Simulation summary

Ca2BiInS5 (Cmc21, #36) / PET-OMat-S (machine-learned potential) / volume 24.0 Å³ per atom
naphthalene (C10H8), at 1.5 GPa / r2SCAN+rVV10 / hole mass (harmonic mean over directions) 1.750 m_e
CuCAsS (R3m, #160) / mBEEF / hole mass (harmonic mean over directions) 0.562 m_e
C6H18B3Cl6N3Ge3 (R3c, #161) / rVV10 / lowest optical phonon at the zone centre (negative if imaginary) 34.29 cm⁻¹
Li2BeSiTe4 (P1, #1), +4.5% biaxial strain in the (001) plane / r2SCAN / volume 31.3 Å³ per atom
Ta8Nb3 (C2/m), -3% biaxial strain in the (001) plane, other dimensions held / PBEsol / density of states within about 0.4 eV of the Fermi level 1.259 states/eV per atom / energy relative to the unstrained cell 49.18 meV/atom / mean in-plane stress, positive in tension -15.47 GPa
NbMn2Ga (Fm-3m, #225), spins alternating (110) planes / MVS / density of states within about 0.4 eV of the Fermi level 0.541 states/eV per atom / largest spin moment on one atom 2.903 μB
wurtzite indium(III) antimonide / HSE06 / volume 35.0 Å³ per atom [experimental value: InSb (F-43m): volume = 33.85 Å³/atom (diffraction)]
Sc3CoGa (P63/mmc, #194) / r2SCAN / density of states within about 0.2 eV of the Fermi level 0.790 states/eV per atom
KRuO3 (R-3, #148) / r2SCAN (remark: doubtful: the average over energy may be far from the value at the Fermi level itself, and can even change the other way) / density of states within about 0.2 eV of the Fermi level 0.478 states/eV per atom
Ag3RhCo6 (P3m1, #156) / HSE06 (remark: doubtful) / volume 14.2 Å³ per atom
NaBaAgHfS4 (I-4, #82) / HSE06 / volume 26.0 Å³ per atom